Simulation summary

Within PBEsol, Ta3Al3C5 (P63/mmc) (at 15 GPa) is found to have a calculated electronic band gap of 0.00 eV.
Within mBJ, AlScFe2O6 (#146) is found to have a calculated electronic band gap of 2.44 eV.
Within revTPSS, Ga3AlN4 (#156) is found to have a calculated electronic band gap of 2.02 eV. When Al0.25Ga0.75N (alloy) is measured, the optical gap is 4.2 eV (film, nanostructure, 10 K, approximate absorption edge, waveguide layer in GaN quantum dot heterostructure, photoluminescence excitation).
Within PBE0, InGaZnO4 (#160) is found to have a calculated electronic band gap of 3.64 eV. Experimentally, InGaZnO4 (R-3m) has a band gap of 3.5 eV (single crystal).
Within PBEsol+U, CdZnTe2 (#115) is found to have a calculated electronic band gap of 0.94 eV.
Within PBEsol+D3(BJ), GaAl2BN4 (P-6m2) (at 4 GPa) is found to have a calculated electronic band gap of 2.05 eV.
BaLi2S2 (#164) was studied in PBE+D3(BJ), where its calculated electronic band gap equals 2.81 eV.
FeWSn2 (P21) (+2.4% biaxial strain in the (010) plane, other dimensions held) was studied in PBEsol, where its calculated electronic band gap equals 0.00 eV.
Within HSE06@PBE, cubic LaAlO3 (+2% biaxial strain in the (001) plane) is found to have a calculated electronic band gap of 4.74 eV. When unstrained LaAlO3 (perovskite, R-3c) is measured, the band gap is 5.6 eV.
Within AM05, Co6HfZr2Si6 (C2/m) (-1.6% biaxial strain in the (001) plane) is found to have a calculated electronic band gap of 0.00 eV.
Within GW (G₀W₀@LDA), K3Cl2I (#187) (at 8 GPa) is found to have a calculated electronic band gap of 5.41 eV.
Within PBE, HfSiN2O (#4) (on the lattice of GeSiN2O) is found to have a calculated electronic band gap of 3.40 eV.
HfGeSi2O8 (P3m1) was studied in PBE, where its calculated electronic band gap equals 4.11 eV.
Within r2SCAN, HfZr2N3 (#12) (-2% uniaxial strain along [001]) is found to have a calculated electronic band gap of 0.00 eV.
Within PBEsol, Lu2O2Se (#164) is found to have a calculated electronic band gap of 1.96 eV.
Mg5ZnS6 (#12) (-1% uniaxial strain along [100]) was studied in PBEsol, where its calculated electronic band gap equals 1.80 eV.
Within optB88-vdW, Ge2SiN4 (#9) (+3.38% shear strain between [010] and [001]) is found to have a calculated electronic band gap of 2.68 eV.
SiC (P3m1) was studied in PW91, where its calculated electronic band gap equals 1.78 eV. Measurements on SiC (phase not stated) find a band gap of 2.3 eV (298 K, one of two polymorphs).
Within r2SCAN, HfTi3O8 (#71) (+3.6% biaxial strain in the (001) plane) is found to have a calculated electronic band gap of 2.14 eV.
InGa2AlP4 (#115) (+3% uniaxial strain along [001]) was studied in GW (G₀W₀@PBEsol), where its calculated electronic band gap equals 1.93 eV.
Within PBEsol, GdGa3O6 (#8) (on the lattice of InGa3O6) is found to have a calculated electronic band gap of 2.35 eV.
Li2PdP2O7 (Imma) was studied in HSE06@PBE, where its calculated electronic band gap equals 2.71 eV.
ZrGeO4 (#115) was studied in PBE, where its calculated electronic band gap equals 0.99 eV.
Within PBE, luzonite-type Ga3InN4 is found to have a calculated electronic band gap of 0.83 eV. Measurements on Ga3InN4 (alloy, P63mc) find a band gap of 2.55 eV (film, 105 nm, 295 K, optical transmission).
Within HSE06, Na2Pt (#194) (+0.5% biaxial strain in the (10-10) plane) (remark: doubtful: the step to a band edge, which was taken from another method's bands, may not hold here) is found to have a calculated electronic band gap of 0.00 eV.
Ag2TaNbO6 (R3) was studied in PBEsol, where its calculated electronic band gap equals 1.60 eV.
Zr2CN (#123) (+2.25% uniaxial strain along [100]) was studied in LDA, where its calculated electronic band gap equals 0.00 eV.
HfSi2O6 (#21) (at 2 GPa) was studied in HSE06, where its calculated electronic band gap equals 6.68 eV.
alpha-SnS was studied in HSE06, where its calculated electronic band gap equals 1.19 eV. When it is measured, the band gap is 1.09 eV (orthorhombic, 300 K).
HfZrNbN3 (#44) (+1% uniaxial strain along [100]) was studied in LDA, where its calculated electronic band gap equals 0.00 eV.
cubic perovskite RbMgF3 (#221) was studied in GW (G₀W₀@PBEsol), where its calculated electronic band gap equals 11.29 eV.
Within PBE, Ba2TiNbO6 (#123) (+1% uniaxial strain along [100]) is found to have a calculated electronic band gap of 0.00 eV.